First-principles data

compound & space group & functional & volume [Å³/atom] & lab value \\
\hline
Ta3Te5 & C2/m & r²SCAN & 28 & - \\
Au2GeMoO6 & C2221 & r²SCAN & 13 & - \\
antimony(III) telluride & Pnma & optB88-vdW & 34 & Sb2Te3 (R-3m): volume = 31.24 Å³/atom (diffraction) \\
WNiCu2O5 & P21/m & r2SCAN+U & 14 & - \\
HfNbCu2 & P-1 & r²SCAN & 16 & - \\
BiV & Cmcm & r2SCAN+rVV10 & 23 & - \\
Au2SnMoS6 & P1 & r2SCAN+rVV10 & 22 & - \\
Mg3YAsP2 & R3m & r2SCAN+rVV10 & 21 & - \\